Fe3Sn in P63/mmc by GGA-PBEsol -> average volume per atom 13 Å³/atom; vs expt.: volume 13.98 Å³/atom (diffraction)
Li3As in P6/mmm, neutral vacant Li site (6-fold site), 32-atom cell by PBE0 -> calculated energy of the lowest unoccupied state relative to the highest occupied state 0.000 eV
ordered PdSe0.5Te0.5(11-20) in P-6m2, 4.1 Å film by SevenNet-l3i5 (machine-learned potential) -> surface energy per unit area 0.1 J m⁻²
T′-La2CuO4 in I4/mmm by GGA-PBE -> a-axis lattice constant 4.021 Å, c 12.68 Å, crystallographic density D_x 6.567 g/cc, mean distance to the closest neighbouring atom 2.223 Å, shortest interatomic contact 2.010 Å; vs expt.: a = 3.81, c = 13.18 Å (tetragonal); La2CuO4 (Cmce): density 7.03 g/cm³ (single crystal, annealed in N2)
C15 TiCo2 by MS2 -> density of states within about 0.4 eV of the Fermi energy 1.288 states/eV per atom
ZnSiO3 in R32, Cd atom occupying a Zn lattice site, 1 in 8 by GGA-PBEsol -> ΔE_sub 1.6 eV
ordered Sn0.25Si0.75 in R-3m, neutral interstitial Sn, 32-atom cell, Sn-rich by PET-OMat-S (machine-learned potential) -> defect formation energy 3.0 eV
breithauptite (NiSb) in P63/mmc by DFT-LDA -> density of states within about 0.2 eV of the Fermi energy 0.510 states/eV per atom, average Fermi velocity 6.107 10⁵ m/s
In2GaAl3N6 in Cm, O atom occupying a N lattice site (next to 3 Al and 1 In), 1 in 18 by SevenNet-l3i5 (machine-learned potential) -> ΔE_sub -2.1 eV
VW2NbS8 in Pmm2 by GGA-PBE (remark: doubtful: the average over energy may be far from the value at the Fermi level itself, and can even change the other way) -> density of states within about 0.4 eV of the Fermi energy 0.433 states/eV per atom
Pd2Ni5 in C2/m, (100) surface, 12.5 Å film by revPBE (remark: doubtful: it includes the strain energy of another functional's geometry) -> surface energy per unit area 1.8 J m⁻²
ordered CdSe0.5Te0.5(11-20) in P3m1, 6.8 Å film by MS2 -> E_vac − E_CBM 3.8 eV
Ru, (10-10) film, about 12 Å thick, with Cu for the outermost Ru by DFT-LDA -> work function φ 5.3 eV
ordered In0.4Ga0.4Al0.2P in Cm, neutral Li at an interstitial site, 30-atom cell by GGA-PBEsol -> maximum host-atom displacement Δr_max 0.091 Å
CuSn4, (110)-oriented slab, about 8 Å thick, with Au for the outermost Sn by GGA-PBE (remark: doubtful) -> density of states within about 0.2 eV of the Fermi energy 0.433 states/eV per atom
wurtzite Si0.5Ge0.5(11-20), 9.9 Å film, hydrogen-capped by DFT-LDA -> calculated lowest direct bandgap 1.814 eV
In3NAs2 in P3m1 by GGA-PBEsol -> density of states within about 0.4 eV of the Fermi energy 0.140 states/eV per atom
SrTiO3 in P63/mmc, neutral vacant Sr site (9-fold site), 30-atom cell by GGA-PBEsol (remark: doubtful: the moment doesn't fit the electron count, so bands are partly filled on this k-mesh) -> total magnetization of the cell 1.875 μ_B, highest spin magnetic moment among all atomic sites 0.268 μ_B
Sr2Ni2SiGe in Pmm2 by GGA-PBE -> density of states within about 0.4 eV of the Fermi energy 0.800 states/eV per atom
CaAlBSnO6 in R3 by PBE+D3(BJ) (remark: doubtful: it includes the strain energy of another functional's geometry) -> energy relative to the composition-weighted average of CaB2SnO6 and CaAl2SnO6 in their R-3 forms 147.2 meV/atom
InAl2P2As in P3m1 by GGA-PBEsol -> G_H 38.59 GPa, VRH Young's modulus 98.84 GPa, single-crystal elastic constant C11 133.8 GPa, single-crystal elastic constant C12 49.51 GPa
laitakarite (Bi4Se3) in R-3m by DFT-LDA -> calculated energy of the lowest unoccupied state relative to the highest occupied state 0.016 eV
α-GeTe, Ga atom occupying a Ge lattice site, 1 in 16 by SCAN (remark: doubtful: it includes the strain energy of another functional's geometry) -> ΔE_sub 0.0 eV
α-Cr(111), 9.9 Å film by GGA-PBE (remark: doubtful) -> work function φ 4.1 eV; vs expt.: Cr (bcc, Im-3m): work function 4.6 eV